Calculated properties

As1 La1 P2 Si1 (No. 33) | r²SCAN | bulk elastic modulus: 65 GPa
TlDySe2 (R-3m) | r2SCAN+rVV10 | bulk elastic modulus: 47 GPa
Sb2Te2Se (P-3m1) | r2SCAN+rVV10 | bulk elastic modulus: 31 GPa [measured: Sb2Te2Se (R-3m): bulk modulus 44 GPa (powder, high-pressure X-ray diffraction)]
TiTeCl3F5 (Cm) | r2SCAN+D3 | bulk elastic modulus: 19 GPa
vanadyl molybdate (No. 85) | r²SCAN | bulk elastic modulus: 30 GPa
gamma-GaSe (R3m) | r2SCAN+rVV10 | bulk elastic modulus: 32 GPa [measured: GaSe (P-6m2): bulk modulus 35.5 GPa (synchrotron X-ray diffraction in a diamond anvil cell)]
In2 Ni3 Se1 (No. 187) | r2SCAN+rVV10 | bulk elastic modulus: 119 GPa
Ni7 Pd1 (No. 123) | r²SCAN | bulk elastic modulus: 212 GPa
VBO4 (P2/c) | r2SCAN+U | bulk elastic modulus: 27 GPa
Fe2O3 (Imm2) | r2SCAN+U | bulk elastic modulus: 70 GPa [measured: Fe2O3 (hematite (corundum), R-3c): bulk modulus 225 GPa (298 K, isothermal, K' fixed at 4)]
Al1 Ir1 Mg1 S4 (No. 74) | r²SCAN | bulk elastic modulus: 104 GPa
BaSrPb (Pnma) | r²SCAN | bulk elastic modulus: 24 GPa